Calculated properties

## VTaSnS6 (space group #8), two-dimensional (2D) nanosheet, 2-layer
LDA results
remark: doubtful
work function: 6.0 eV

## ZnN2H4Te (space group #4), neutral H monovacancy (site 1 of 4), 32 atoms per supercell
r²SCAN+D3(BJ)-ATM results
net spin moment of the cell: 1 μB

## Al2Cr3WC2 (space group #156)
r2SCAN results
volume: 12 Å³ per atom

## Ca2Au3Sn2 (space group C2/m), neutral Sn vacancy (13-fold site), 42-atom cell, from the pure elements
r2SCAN results
remark: doubtful
defect formation energy: 1.3 eV

## Al8Mg3Ca (space group #156)
HSE06 results
density of states within about 0.4 eV of the Fermi level: 0.378 states/eV per atom

## ScYSb2, (001)-oriented film, ~8 Å thick ({110} of the parent cubic lattice), outermost Sb replaced by Bi
r2SCAN results
density of states within about 0.2 eV of the Fermi level: 0.316 states/eV per atom

## CaPt2AlGe (space group P4/nmm), Pb substituting for Al, 25% Pb
r²SCAN+SOC results
density of states within about 0.4 eV of the Fermi level: 0.497 states/eV per atom

## CZTS (space group #5)
PET-MAD-S 1.6 (machine-learned potential) results
volume: 20 Å³ per atom
observed: Cu2ZnSnS4 (I-4): volume = 20.02 Å³/atom (293 K, diffraction)

## V2NbTa3C6 (space group #99)
PBEsol results
density of states within about 0.4 eV of the Fermi level: 0.449 states/eV per atom

## Ag8Cu (space group C2/m)
EAM (force field) results
lowest optical phonon at the zone centre (negative if imaginary): 48.68 cm⁻¹

## Zn2CdS3(100) surface (space group #44), 7.7 Å thick layer
PET-MAD-S 1.6 (machine-learned potential) results
surface energy: 0.5 J/m²

## AuCuCs2Br6(100) surface (space group #139), 7.5 Å thick layer
PBEsol results
theoretical band gap: 1.1 eV

## Y4CNSe2 (space group P2/m), neutral Se vacancy (site 2 of 2), 32-atom cell, from the pure elements
PET-MAD-S 1.6 (machine-learned potential) results
defect formation energy: 4.8 eV

## In6GaAs5Sb2 (space group Cm), neutral As-on-In antisite (site 5 of 6), 42-atom cell
PBEsol results
theoretical gap between filled and empty levels: 0.000 eV

## Al4PSb3 (space group #160)
r2SCAN results
lattice constant a: 4.245 Å
lattice constant c: 41.68 Å

## MnScCsBr6(11-20) surface (space group #149), 3.4 Å thick layer
r2SCAN results
electron affinity: 3.4 eV

## Rh5W3 (space group #38), neutral Rh monovacancy (site 2 of 3), 32 atoms per supercell
HSE06 results
density of states within about 0.4 eV of the Fermi level: 0.601 states/eV per atom

## TaWSi4 (space group C2/m)
HISS results
density of states within about 0.4 eV of the Fermi level: 0.193 states/eV per atom

## GeSi4C4Sn (space group Cm), Al substituting for Ge, 1 in 5
LDA results
remark: doubtful: it includes the strain energy of another functional's geometry
substitution energy: 0.2 eV

## Pt3TeS2Se3 (space group P3m1), neutral Se interstitial, 36-atom cell, from the pure elements
HSE06+D3(BJ) results
remark: doubtful: it includes the strain energy of another functional's geometry
defect formation energy: 1.3 eV

## Ge8S3Te5 (space group #6), Sb-on-Te substitution (site 1 of 5), 1 in every 10 substituted
HSE06 results
theoretical gap between filled and empty levels: 0.000 eV

## Sc4TiIr5 (space group P4/mmm)
SCAN+rVV10 results
remark: doubtful
density of states within about 0.2 eV of the Fermi level: 0.395 states/eV per atom

## Zn2Cd3SeTe4 (space group #160), neutral Te monovacancy (site 3 of 4), pure-element reservoirs, 40-atom supercell
LDA results
remark: doubtful: it includes the strain energy of another functional's geometry
defect formation energy: 3.7 eV

## ZnCoMn2(110) surface (space group #99), 6.0 Å thick layer
HISS results
remark: doubtful: the run may have ended in a false, metastable or unconverged electronic or spin state
net moment: 2.2 μB per atom

## Ga4AlP2As3 (space group #8)
r2SCAN results
remark: doubtful
mean electron mass: 0.12 electron masses

## Si2GeSn (space group P3m1), Bi substituting for Sn (next to 3 Ge and 1 Si), 1 in 12
r2SCAN results
lattice constant a: 4.108 Å
lattice constant c: 20.02 Å
mean distance from the doped site to its 4 nearest neighbours: 2.694 Å
change in volume per atom: 0.735 %

## Hf4AuC2P (space group P-6m2)
PBEsol results
volume: 15 Å³ per atom

## AlRh2Nb (space group #123), neutral Rh-on-Al antisite defect, 32 atoms per supercell
HSE06 results
density of states within about 0.4 eV of the Fermi level: 0.503 states/eV per atom

## TiZrTe4 (space group #10), Sn-on-Ti substitution, 1 in every 4 substituted
LDA results
density of states within about 0.4 eV of the Fermi level: 0.419 states/eV per atom

## TiW3 (space group R-3m), (0001) surface, 5.5 Å film
r2SCAN results
work function: 3.9 eV

## Cu4Ca2GeAs3 (space group #21), Pb-on-As substitution (4-fold site), 1 in every 9 substituted
r²SCAN+SOC results
remark: doubtful: it includes the strain energy of another functional's geometry
substitution energy: 1.0 eV

## NbMo2Se4Te2 (space group Cm), sheet, 2 layers
rVV10 results
density of states within about 0.2 eV of the Fermi level: 0.630 states/eV per atom